- EuSr (space group No. 65): DFT (PBEsol) density of states within about 0.4 eV of the Fermi level 2.192 states/eV per atom, largest spin moment on one atom 7.114 μB
- Ag2AsO3F (space group No. 15), -4.5% [100] uniaxial strain: DFT (PBEsol) energy relative to the unstrained cell 2.594 meV/atom, uniaxial stress, positive in tension -1.114 GPa
- Hf2SrBaO6 (space group No. 123), (001) biaxial strain, ε = +2%: DFT (PBE) (remark: doubtful) hole mass (harmonic mean over directions) 1.304 m_e, energy relative to the unstrained cell 12.33 meV/atom
- CrPdO2 (space group No. 12): HSE03 computed band gap 0.0 eV; vs lab value: CrPdO2 (delafossite, paramagnetic, R-3m): band gap = 0 eV (metallic, no gap)
- VTi2TaSi4 (space group No. 25), at a pressure of 4 GPa: DFT (PBEsol) computed band gap 0.0 eV
- Hf2CaSr2O7 (space group No. 107), at a pressure of 1.5 GPa: r2SCAN meta-GGA hole mass (harmonic mean over directions) 1.389 m_e
- CoFe3 (space group No. 123): PET-OMat-S (machine-learned potential) volume 11 Å³/atom
- LN-type SnZnO3, +1% [11-20] uniaxial strain: MACE-MPA-0 (machine-learned potential) energy relative to the unstrained cell 0.746 meV/atom, uniaxial stress, positive in tension 2.056 GPa
- Sc5YN6 (space group No. 164), (0001) biaxial strain, ε = +1.2%: DFT (PBEsol) volume 12 Å³/atom
- Ga3In2N2As3 (space group No. 44), +1% [100] uniaxial strain: DFT (PBE) longest distance from As to its first shell of neighbours 2.607 Å, mean transverse strain -0.299 %
- Al2ScBN4 (space group No. 6): DFT (PBEsol) computed smallest direct gap 3.194 eV
- Ga2SeS (space group No. 187), -1.6% [11-20] uniaxial strain: HSE06@PBE computed band gap 1.9 eV